Calculated properties

LiAlSe2 (lithium aluminum selenide) (I-42d); AM05; bulk modulus: 37 GPa
AgCu2I4 (silver copper iodide) (P-42m); GFN1-xTB (tight binding); bulk modulus: 21 GPa
NiS2 (nickel sulfide) (P63mc); r2SCAN+D3(BJ); bulk modulus: 55 GPa; vs lab value: NiS2 (vaesite, Pa-3): bulk modulus 109 GPa (linear P-V fit to 4 GPa, static compression)
LiHg2TlS4 (lithium mercury thallium sulfide) (I-42m); SevenNet-0+D3(BJ) (machine-learned potential); bulk modulus: 47 GPa
intermetallic Mn3Zn (R-3m); PET-OMat-S (machine-learned potential); bulk modulus: 72 GPa
intermetallic Pd2AuCuSn4 (P-3m1); DFT (PBEsol); bulk modulus: 108 GPa
AlTe (Fm-3m); MACE-MPA-0 (machine-learned potential); bulk modulus: 37 GPa
Ta2Sn (P63/mmc); SevenNet-0 (machine-learned potential); bulk modulus: 172 GPa
Ca6STeSe4 (C2/m); PET-MAD-S 1.6 (machine-learned potential); bulk modulus: 50 GPa
Na3AsS4 (I-42m); PET-OMAD-S (machine-learned potential) (remark: doubtful: it relaxed to a cell whose proportions differ from the given one's by over 8%); bulk modulus: 23 GPa
Nb4Ga3 (P6/mmm); DFT (r2SCAN); bulk modulus: 171 GPa
intermetallic Co2NiIr2Al5 (P1), P1 order; MACE-MPA-0 (machine-learned potential); bulk modulus: 205 GPa
Cu2MgGeSe4 (I-4); PET-OMAD-S (machine-learned potential); bulk modulus: 62 GPa
LiCd2GaSe4 (lithium cadmium gallium selenide) (I-4); DFT-LDA; bulk modulus: 50 GPa
intermetallic Pt5Ni7 (Pmmm); MACE-MPA-0 (machine-learned potential); bulk modulus: 221 GPa
intermetallic AgNi3Al4 (P4/mmm); SevenNet-0 (machine-learned potential); bulk modulus: 143 GPa
Ti4NbC3N2 (R-3m); SevenNet-0 (machine-learned potential); bulk modulus: 276 GPa
TaNi6Sb (tantalum nickel antimonide) (P4/mmm); MACE-MPA-0 (machine-learned potential); bulk modulus: 179 GPa
intermetallic Ru7Al (Fm-3m); SevenNet-0 (machine-learned potential); bulk modulus: 268 GPa
Ir3Co2 (Cmmm); DFT (r2SCAN) (remark: doubtful); bulk modulus: 297 GPa
UAsSe (P4/nmm); MACE-MPA-0 (machine-learned potential); bulk modulus: 82 GPa; vs lab value: bulk modulus 99 GPa
MgIrF6 (magnesium iridium fluoride) (R-3); DFT (r2SCAN); bulk modulus: 32 GPa
Nb3Hf3GeSi2 (P-62m); PET-OMat-S (machine-learned potential); bulk modulus: 156 GPa
Ba2ZnMoO6 (barium zinc molybdenum oxide) (Fm-3m); MACE-MPA-0 (machine-learned potential); bulk modulus: 111 GPa
hexagonal FeGe; DFT (r2SCAN); bulk modulus: 113 GPa; vs lab value: bulk modulus 135 GPa (hexagonal kagome parent cell, single crystal, high-pressure single-crystal XRD)
TiMn4Mo5 (P4/mmm); DFT (r2SCAN) (remark: doubtful); bulk modulus: 153 GPa
intermetallic V2NbGa2 (P4/mbm); DFT (r2SCAN); bulk modulus: 172 GPa
intermetallic Zr2CdAl (P4/mmm), on the lattice of Zr2ZnAl; DFT (r2SCAN); bulk modulus: 138 GPa
Hf3TaP4 (hafnium tantalum phosphide) (P3m1); PET-OMAD-S (machine-learned potential); bulk modulus: 160 GPa
In4AlP5 (I-4m2); PET-OMat-S (machine-learned potential); bulk modulus: 63 GPa
SrLiTeF (P4/nmm); PET-MAD-S 1.6+D3(BJ) (machine-learned potential); bulk modulus: 45 GPa
Ti2Rh4Ni2B (titanium rhodium nickel boride) (I4/mmm); MACE-MPA-0 (machine-learned potential); bulk modulus: 229 GPa